Calculated properties

We ran r²SCAN on In2ScLaO6 (space group #187) (remark: without LO-TO splitting) and found that its maximum zone-center phonon frequency (no LO-TO splitting) is 606 cm^-1.
We ran HSE06+D3(BJ)-ATM on K2AgLuCl6 (space group Fm-3m) (at 2 GPa) and found that its calculated bandgap is 4.99 eV.
When Ca2H3PO6 (space group #189) (+3.6% uniaxial strain along [0001], other dimensions held) is calculated with DFT-LDA, the strain energy is 4.802 meV per atom and the uniaxial tensile stress (negative in compression) is 4.264 GPa.
When HfMoCo4 (space group #216) (on the lattice of TiMoCo4) is calculated with GGA-PBEsol, the D(E) averaged from about 0.2 eV below to about 0.2 eV above E_F is 1.505 states/eV per atom.
When NiB (space group Pnma) is calculated with GGA-PBEsol, the D_calc is 7.332 g/cm^3, the mean NN distance is 1.947 Å, the lattice constant a is 5.420 Å, the lattice parameter b is 2.960 Å, the c-axis lattice parameter is 3.924 Å and the average of the 7 shortest interatomic distances from the Ni site is 2.135 Å. Experimentally, NiB (CrB type, Cmcm) has a density of 7.13 g/cm³.
We ran HSE03 on CuAu-ordered Ga2PAs and found that its calculated minimum vertical band gap is 1.802 eV. As measured, GaP0.5As0.5 (alloy, F-43m) has a smallest direct gap of 2.04 eV (polycrystal, 1e+17 carriers per cm³, 300 K, electroreflectance).
When YScTa2O8 (space group #3) (+0.8% biaxial strain in the (001) plane) is calculated with GGA-PBE, the calculated bandgap is 4.24 eV.
We ran r²SCAN on rutile tungsten dioxide (space group #136) and found that its volume per atom is 11.0 Å3/atom. When WO2 (P21/c) is measured, the volume is 11.09 Å³/atom (diffraction).
When LiCl (space group P63mc) (+1.6% uniaxial strain along [0001]) is calculated with GGA-PBE, the strain energy is 0.394 meV per atom and the uniaxial tensile stress (negative in compression) is 0.458 GPa.
We ran GLLB-SC on LiBaGaP2 (space group #119) and found that its m_h* (harmonic average over directions) is 0.332 m0.
We ran GGA-PBE on HfTi2VO8 (space group #35) and found that its formation energy from the elements is -2.95 eV atom⁻¹.
When CuAl5S8 thiospinel is calculated with PBE+D4 (remark: without LO-TO splitting), the maximum zone-center phonon frequency (no LO-TO splitting) is 463 cm^-1.